Calculations on Pd6AgAu3Sn2 (Cm) with DFT-PBEsol yield a bulk modulus of 168 GPa.
With HISS+SOC, we obtain for Ba5Bi2O2 (P4/mmm) (remark: doubtful: the gap is so narrow that the bands may be inverted) a hole mass (harmonic mean over directions) of 0.135 m_e.
With DFT-PBEsol, we obtain for hexagonal InGaO3 (P63/mmc) (-0.8% biaxial strain in the (11-20) plane) a volume of 11.5 Å³ per atom. Experimentally, unstrained InGaO3 (P63/mmc) has a volume of 11.42 Å³/atom (diffraction).
Calculations on rhombohedral barium lead telluride BaPbTe2 (R-3m) with MS1 (remark: doubtful) yield a hole mass (harmonic mean over directions) of 0.416 m_e.
With r2SCAN+rVV10, we obtain for LuScO3 (P21/m) an electron effective mass of 1.21 electron masses.
With DFT-PBEsol, we obtain for tetragonal scandium gallium nitride Sc2GaN3 (I4/mmm) (under biaxial strain of +1% in the (001) plane) a volume of 10.8 Å³ per atom.
Calculations on rocksalt SnTe (Fm-3m) (uniaxial [001] strain of -0.75%) with DFT-PBEsol (remark: doubtful; without LO-TO splitting) yield a highest zone-center phonon of 38 cm⁻¹. Experimentally, unstrained SnTe (rock salt, Fm-3m) has a zone-centre TO phonon of 3.2 meV (4 K).
With HSE12s, we obtain for rhombohedral scandium gallium nitride Sc4Ga3N7 (R3m) a volume of 10.4 Å³ per atom.
With DFT-PBEsol, we obtain for trigonal SnSi5C6 (P3m1) a transverse speed of sound in a polycrystal of 6.187 km/s and an elastic Debye temperature of 907.5 K.
Calculations on Sr2Fe2OSe2F2 (I4/mmm) (at 12 GPa) with DFT (LDA) yield a magnetic moment of 0.76 μB per atom.
Calculations on tetragonal intermetallic Co4NbV3 (I4/mmm) with DFT-PBEsol yield a volume of 11.9 Å³ per atom.
With PET-OMAD-S (machine-learned potential), we obtain for InGa2PAs2 (Cm) a formation energy of -0.28 eV per atom.